## monoclinic SnHg2TeSSe [P21, monoclinic]
DFT-PBEsol results
computed E$_g$^dir: 1.229 eV

## AuY$_3$Mg$_3$Si$_2$ [P$\bar{6}$2m]
DFT-PBEsol results
atomic volume: 21.1 A^3/atom

## CdCN$_2$ [I$\bar{4}$2d]
DFT-r2SCAN results
remark: without LO-TO splitting
highest phonon wavenumber at q = 0 (without LO–TO splitting): 2076 cm⁻¹

## SbAlF$_6$ [R$\bar{3}$]
PET-MAD-S 1.6+D3(BJ) (machine-learned potential) results
remark: without LO-TO splitting
highest phonon wavenumber at q = 0 (without LO–TO splitting): 559 cm⁻¹

## AlSc$_2$K$_3$Sb$_3$H$_3$ [R3]
r²SCAN+SOC results
atomic volume: 28.2 A^3/atom

## K$_2$FrF$_3$ [P$\bar{3}$m1], uniaxial [0001] strain of +2.4%, laterally clamped
DFT-r2SCAN results
static k value: 7.6

## Sr$_2$CsO$_6$I [R$\bar{3}$]
DFT-HSE06 results
computed E$_g$^dir: 4.581 eV

## Cu$_6$Si$_2$N [Fm$\bar{3}$m]
PET-OMAD-S (machine-learned potential) results
minimum optical phonon frequency ω$_{min}$ at the Γ point (imaginary modes negative): 50.94 cm⁻¹

## WPdP$_2$ [P6$_3$/mmc]
DFT-r2SCAN results
room-temperature resistivity: 44.9 μΩ·cm

## Zn5S2Se2Te [R3m]
DFT-PBEsol results
remark: doubtful: the gap is so narrow that the bands may be inverted
hole effective mass (harmonic mean over directions): 0.248 m_e

## W$_2$CGe [R3m]
SevenNet-0 (machine-learned potential) results
minimum optical phonon frequency ω$_{min}$ at the Γ point (imaginary modes negative): 76.95 cm⁻¹

## PbZrBa$_2$O$_6$ [Fm$\bar{3}$m], -1% uniaxial strain parallel to [111]
DFT-PBEsol results
atomic volume: 15.0 A^3/atom

## InAl$_2$P$_3$ [P6$_3$22]
GFN1-xTB (tight binding) results
highest zone-center phonon frequency of the computed cell: 302.1 cm⁻¹
AlP–InP mixing energy (P63/mmc endmembers as reference): -191.3 meV per atom

## AgLaMgP$_2$ [P3m1]
DFT-HSE06 results
computed E$_g$^dir: 2.070 eV

## HfSeH2 [R3m], -2.25% biaxial strain in the (0001) plane, other dimensions held
DFT-r2SCAN results
remark: without LO-TO splitting
highest phonon wavenumber at q = 0 (without LO–TO splitting): 1501 cm⁻¹

## CsBrF$_2$ [R$\bar{3}$m], (0001)-plane biaxial strain: +1.5%
DFT-r2SCAN results
remark: without LO-TO splitting
highest phonon wavenumber at q = 0 (without LO–TO splitting): 451 cm⁻¹

## SnAlAgS$_4$ [I$\bar{4}$]
DFT-PBEsol results
computed band gap: 1.59 eV

## MoAs$_2$ [C2/m]
DFT-PBEsol results
remark: without LO-TO splitting
highest phonon wavenumber at q = 0 (without LO–TO splitting): 307 cm⁻¹

## Ga$_2$Mn$_2$Ge [P$\bar{3}$m1]
AM05 results
DOS within ~0.2 eV of E$_F$: 0.631 states/eV per atom
electron spin polarization in an energy window around E$_F$: 30.53 %
largest local magnetic moment (spin contribution): 1.900 μ_B

## ZrSSe [Pnma]
DFT-HSE06 results
atomic volume: 21.6 A^3/atom

## CuTi$_4$Sc [P4/mmm]
PET-MAD-S 1.6 (machine-learned potential) results
remark: doubtful: it relaxed to a cell whose proportions differ from the given one's by over 8%
shear modulus (VRH average): 35.40 GPa
E$_{Hill}$: 93.80 GPa
C11: 150.0 GPa
C12: 44.02 GPa
C13: 80.35 GPa
C33: 98.28 GPa

## GaAlP2 [P-4m2], +2.25% shear strain between [100] and [001]
MACE-MPA-0 (machine-learned potential) results
strain-induced change in total energy: 1.865 meV per atom
shear stress: 1.274 GPa

## Na2Mg2SbAs [P4mm], 1 + 1 superlattice
BEEF-vdW results
atomic volume: 25.7 A^3/atom

## WC-type NbN [P$\bar{6}$m2], P = 2.5 GPa
DFT-PBEsol results
incompressibility: 349 GPa
experiment: NbN (hexagonal epsilon-NbN, P63/mmc) at ambient pressure: bulk modulus 373.3 GPa (ceramic, 300 K, ultrasonic interferometry)

## W$_2$TaGe$_6$ [C222]
DFT-PBEsol results
formation enthalpy: -0.07 eV per atom

## PdNb$_2$ [Fmmm], (100)-plane biaxial strain: -1%
OFR2 results
computed band gap: 0.00 eV

## MgSi$_5$ [P$\bar{6}$m2]
DFT-HSE06 results
formation enthalpy: 0.56 eV per atom

## SnS [Pnma], +2.4% uniaxial strain parallel to [001]
RS-DDH results
computed band gap: 0.82 eV
experiment: unstrained SnS (Pnma): band gap 1.06 eV (single crystal, XPS and inverse photoemission)

## NiRh$_2$ZnC [P4/mmm]
rev-vdW-DF2 results
DOS within ~0.2 eV of E$_F$: 0.273 states/eV per atom

## AcCuOTe [P4/nmm]
r²SCAN+D4 results
static k value: 16.6

## Cr$_2$O [P$\bar{3}$m1], with the lattice vectors of V$_2$O
MS2 results
DOS within ~0.2 eV of E$_F$: 0.630 states/eV per atom
average v$_F$: 2.377 10⁵ m/s
electron spin polarization in an energy window around E$_F$: -45.90 %
largest local magnetic moment (spin contribution): 1.330 μ_B

## GaInMg$_3$O$_6$ [R3m]
DFT-r2SCAN results
static k value: 8.4